Computed values

ordered NaBa1.5Sr1.5CaB3N6 (R-3m) by an estimate of Ce³⁺'s light (PBEsol ΔSCF and a learned potential's force constants, scaled to measurement) -> predicted energy of the 5d–4f luminescence of Ce³⁺ 1.92 eV
TiPtCl6 (Fdd2), (110) surface plane by r2SCAN meta-GGA (remark: on (110), nearest to Pt) -> r2SCAN H2(g) dissociative chemisorption barrier 0.97 eV, ETS(H2 dissociation, r²SCAN) 0.97 eV
Li5GaAs2S (I-4m2) by r2SCAN+rVV10 -> modulus of rigidity 38 GPa, Young's modulus E 89 GPa
Sc3Ni (Pnma) by r2SCAN meta-GGA -> D_calc 3.92 g/cm^3, energy relative to the most stable decomposition products -5 meV atom⁻¹, atomization energy per atom 4.44 eV atom⁻¹, density of states at the Fermi level 1.08 per eV per atom
beta-sodium metavanadate (Pnma) by r2SCAN+rVV10 -> modulus of rigidity 24 GPa, Young's modulus E 60 GPa
BeCdSe2 (Cc) by HSE06 hybrid DFT -> computed E_gap 2.85 eV
Co2Fe3B3 (I-42m), (101) surface plane by r2SCAN meta-GGA -> E_vac − EF 4.78 eV
OsSbP (P21/c) by r2SCAN meta-GGA -> formation energy from the elements -0.25 eV atom⁻¹
TlBO2 (thallium metaborate) (P41) by r2SCAN+rVV10 -> net magnetization 0.00 Bohr magnetons per atom
Ir2LaGe2 (P4/nmm), (100) surface plane by r2SCAN meta-GGA -> surface energy γ 1.34 J m⁻²
HfTh4Ge3 (I4/mcm) by DFT (PBEsol) -> formation energy from the elements -0.59 eV atom⁻¹
PbGaTlHf4N2 (Pmn21), compare: mixture by RPBE -> V0 (RPBE) 18.61 Å³ per atom, ΔEf (RPBE) -0.717 eV atom⁻¹
ordered Hf0.5Zr0.5Te0.5Se1.5 (C2/m) by HSE06 hybrid DFT -> formation energy from the elements -1.42 eV atom⁻¹
ordered In0.5GaAl0.5O3 (Pna21), (010) surface plane by r2SCAN+rVV10 -> ionization potential (semilocal DFT) 8.18 eV, semi-local DFT electron affinity (EA) 5.05 eV
SiO2 (silica) (P212121) by HSE06 hybrid DFT -> computed E_gap 7.50 eV [measured: SiO2 (P3121): band gap = 8.6 eV (XPS valence edge plus core-level electron energy loss onset)]
MgSi2B12 (Cm) by the study of doping limits (r2SCAN, against HSE06's band edges) -> n-type doping limit (E_CBM − EF) 0.91 eV, p-type Fermi level limit above Ev 0.35 eV, lower of the n-type and p-type doping limits 0.35 eV